Computed values

rock-salt LaTe [Fm-3m], +0.75% biaxial strain in the (110) plane | PBEsol | average volume per atom 32.9 Å³/atom [observed: unstrained LaTe (Fm-3m): volume = 33.22 Å³/atom (diffraction)]
SrMg₂Bi₂ [P3̄m1, no. 164] | PET-OMat-S (machine-learned potential) | average volume per atom 32.9 Å³/atom
rock-salt HfN [Fm-3m] | rev-vdW-DF2 | average volume per atom 11.6 Å³/atom [observed: volume = 11.53 Å³/atom (diffraction)]
InAgO [P4/mmm, no. 123] | r²SCAN+rVV10 | average volume per atom 17.1 Å³/atom
BiSb₃STe₅ [R3m, no. 160] | LDA | average volume per atom 30.2 Å³/atom
ordered InSe₀.₅S₀.₅ [P3m1, no. 156], at 1.5 GPa | PBE+D3(BJ) | average volume per atom 26.5 Å³/atom
RbVCl₃ [P6₃/mmc, no. 194] | MACE-MPA-0 (machine-learned potential) | average volume per atom 26.7 Å³/atom [observed: volume = 25.77 Å³/atom (diffraction)]
Pt₂Si [P6₃/mmc, no. 194] | PBEsol | average volume per atom 14.6 Å³/atom [observed: Pt2Si (I4/mmm): volume = 15.49 Å³/atom (diffraction)]
YSc₂InN₄ [P4mm, no. 99] | MACE-MPA-0 (machine-learned potential) | average volume per atom 12.8 Å³/atom
NiAl [R3̄m, no. 166], +1.6% uniaxial deformation along [11̄00] | MACE-MPA-0 (machine-learned potential) | average volume per atom 12.5 Å³/atom [observed: unstrained NiAl (Pm-3m): volume = 11.96 Å³/atom (diffraction)]
B1 LiCl, +2% uniaxial deformation along [111] | r²SCAN (remark: doubtful) | average volume per atom 17.0 Å³/atom [observed: unstrained LiCl (Fm-3m): volume = 17.00 Å³/atom (diffraction)]
MnCrP₈ [C2, no. 5] | PET-OMat-S (machine-learned potential) | average volume per atom 14.6 Å³/atom